Calculated properties

Task: estimate the PBEsol result for Pt4GeSi3 (space group Pm) (under uniaxial strain of +2% in the [100] direction, other dimensions fixed).
Answer: calculated band gap 0.00 eV

Q: What does r2SCAN give for karrooite (magnesium dititanate) (space group Cmcm) (ε_biax = -2% in the (100) plane)?
A: The calculated band gap is 3.20 eV.
Measurements on unstrained MgTi2O5 (Cmcm) find a band gap of 3.6 eV (298 K).

Q: What does r2SCAN give for ScZnTlC2 (space group P-4m2)?
A: The calculated band gap is 0.00 eV.

Q: What does PBEsol give for InAlO3 (space group R3) (ε_biax = +1.5% in the (0001) plane)?
A: The calculated band gap is 2.15 eV.

Q: What does HSE06 give for AuAlAsI (space group R3m)?
A: The calculated band gap is 1.75 eV.

Task: estimate the r2SCAN result for In4GaAlN6 (space group Cm) (-2.4% uniaxial strain along [100]).
Answer: calculated band gap 0.94 eV

Q: What does HSE06 give for Ba2ZnMoO6 (space group Fm-3m)?
A: The calculated band gap is 3.54 eV.

Task: estimate the HSEsol result for GeSi5 (space group Pmma) (pressure: 1.5 GPa).
Answer: calculated band gap 1.11 eV

Q: What does r²SCAN+D4 give for NaSb (space group P63/mmc) (initialized in the wurtzite phase)?
A: The calculated band gap is 0.00 eV.
Experimentally, NaSb (P21/c) has a band gap of 0.82 eV.

Task: estimate the HSEsol result for titanium(IV) oxide (space group P42/nmc).
Answer: calculated band gap 3.86 eV
In experiments on TiO2 (phase not stated), the band gap is 3.0 eV (298 K).

Task: estimate the vdW-DF result for WSSe (space group P-6m2).
Answer: calculated band gap 0.85 eV
Experimentally, WSSe (P3m1) has an optical gap of 1.9 eV (film, 1 layer, 0 K, photoluminescence).

Q: What does PBEsol give for Au3Ag3Sn2 (space group Amm2)?
A: The calculated band gap is 0.00 eV.

Task: estimate the HSEsol result for tetragonal lead(II) titanate (space group P4mm) (uniaxially strained by +2.4% along [100]).
Answer: calculated band gap 3.12 eV

Task: estimate the GW (G0W0 from PBE) result for A-lanthanum sesquioxide.
Answer: calculated band gap 5.45 eV
Experimentally, it has a band gap of 6.0 eV.

Task: estimate the r2SCAN result for cubic strontium zirconium trioxide (space group Pm-3m).
Answer: calculated band gap 3.87 eV

Task: estimate the PBE result for YSc3AlN5 (space group Cm) (ε_biax = +0.5% in the (010) plane).
Answer: calculated band gap 0.36 eV

Task: estimate the PBE0 result for Pb3SnTi2O9 (space group Cm) (under uniaxial strain of +1% in the [010] direction, other dimensions fixed).
Answer: calculated band gap 4.31 eV

Task: estimate the HSE06@PBE result for Sr2PbMgNb2O9 (space group P-3m1) (pressure: 15 GPa).
Answer: calculated band gap 4.63 eV

Task: estimate the GW (G0W0 from LDA) result for NaI (space group Fm-3m) (-4.5% uniaxial strain along [111], other dimensions held).
Answer: calculated band gap 5.58 eV
Experiment gives unstrained NaI (Fm-3m) a band gap of 5.9 eV (at an uncertain temperature).

Q: What does PBEsol0 give for Hf2ZrTiO8 (space group P-42m) (uniaxially strained by +1.5% along [100])?
A: The calculated band gap is 5.82 eV.

Q: What does PBE give for Ta2TiC3 (space group C2/m) (uniaxially strained by -4.5% along [100])?
A: The calculated band gap is 0.00 eV.

Q: What does PBE give for zircon-type gadolinium orthovanadate (ε_biax = +2% in the (110) plane)?
A: The calculated band gap is 2.81 eV.

Q: What does PBEsol give for BiNbO4 (space group Pnna) (+3% shear strain between [100] and [010])?
A: The calculated band gap is 2.99 eV.
When BiNbO4 (Pnna) is measured, the optical gap is 3.08 eV (at an unstated temperature, by diffuse reflectance, on a polycrystal).

Q: What does GFN1-xTB (tight binding) give for GeSi2N4 (space group Cc)?
A: The calculated band gap is 3.54 eV.

Task: estimate the B3PW91 result for half-Heusler lithium zinc nitride.
Answer: calculated band gap 1.84 eV
As measured, it has a band gap of 1.91 eV (at an unstated temperature).

Task: estimate the PBEsol result for CoNi2Cu (space group R3m) (uniaxially strained by +2.4% along [11-20]).
Answer: calculated band gap 0.00 eV

Task: estimate the PBE result for MgMnF4 (space group P4/mmm).
Answer: calculated band gap 2.60 eV

Task: estimate the HSE06@PBE result for Ge3N4 (space group I-43d).
Answer: calculated band gap 2.98 eV

Q: What does HSEsol give for ilmenite magnesium metastannate?
A: The calculated band gap is 4.37 eV.
Measurements on MgSnO3 (phase not stated) find an optical gap of 3.38 eV (film, direct allowed, spray-deposited from 1:1 Mg:Sn solution, annealed at 500 C, Tauc plot).

Task: estimate the PBE+D3(BJ) result for Hf3ZrS5Se3 (space group Cm) (-0.5% biaxial strain in the (100) plane).
Answer: calculated band gap 0.34 eV

Task: estimate the rev-vdW-DF2 result for a sheet of WAsBr (+1% biaxial strain in its plane).
Answer: calculated band gap 0.81 eV

Q: What does PBE0@PBE give for MgPbGe2N4 (space group Cm) (at 4 GPa)?
A: The calculated band gap is 2.62 eV.